{"formula": "monoclinic Li3AuZn", "sg": "C2/c", "case": "using the Pd3AuZn cell parameters", "xc": "HSE06", "computed energy band gap [eV]": 0.00}
{"formula": "CdHg3S2Te2", "sg": "R3m", "xc": "HSE06", "computed energy band gap [eV]": 0.00}
{"formula": "trigonal CsNO2", "sg": "P3121", "xc": "revM06", "computed energy band gap [eV]": 6.54}
{"formula": "tetragonal Ba2RuPbS6", "sg": "P4/mmm", "case": "at 2 gigapascals", "xc": "PBEsol+DMFT", "computed energy band gap [eV]": 0.00}
{"formula": "tetragonal Ti5WFe4", "sg": "P4/mmm", "case": "at 4 gigapascals", "xc": "r2SCAN+SOC", "computed energy band gap [eV]": 0.00}
{"formula": "monoclinic CdV2S6", "sg": "C2/m", "xc": "MS0", "computed energy band gap [eV]": 0.00}
{"formula": "monoclinic C26H12F2N2O4", "sg": "P21/c", "case": "at 0.5 gigapascals", "xc": "LMBJ", "computed energy band gap [eV]": 1.79}
{"formula": "hexagonal Pd2Si", "case": "-2% isotropic strain within the (11-20) plane", "xc": "HSE06", "computed energy band gap [eV]": 0.00, "experiment": "unstrained Pd2Si (P-62m): band gap = 0 eV (a metal, no gap)"}
{"formula": "monoclinic C6F2N4S2", "sg": "P21/c", "case": "at 6 gigapascals", "xc": "HSE06+D3", "computed energy band gap [eV]": 1.43}
{"formula": "rhombohedral PbZn3S4", "sg": "R3m", "xc": "HSE06", "computed energy band gap [eV]": 1.42}
{"formula": "Y4P3Bi", "sg": "Pm-3m", "xc": "SOGGA11", "computed energy band gap [eV]": 0.00}
{"formula": "monoclinic Ru3Ge4", "sg": "C2/m", "xc": "PBEsol", "computed energy band gap [eV]": 0.00}
{"formula": "C16H30Si2", "sg": "P-1", "case": "at 0.5 GPa", "xc": "sX-LDA", "computed energy band gap [eV]": 4.41}
{"formula": "rhombohedral Ba6Ni5O15", "sg": "R32", "case": "at 6 gigapascals", "xc": "HSE06", "computed energy band gap [eV]": 2.40}
{"formula": "tetragonal LiZn2AlSe4", "sg": "I-4", "case": "using the LiCd2AlSe4 cell parameters", "xc": "rSCAN", "computed energy band gap [eV]": 1.99}
{"formula": "cristobalite-type GeO2", "sg": "P41212", "case": "uniaxial strain ∥ [110]: -2.4%", "xc": "r2SCAN", "computed energy band gap [eV]": 4.20, "experiment": "unstrained GeO2 (rutile, P42/mnm): band gap = 4.68 eV (10 K, optical absorption)"}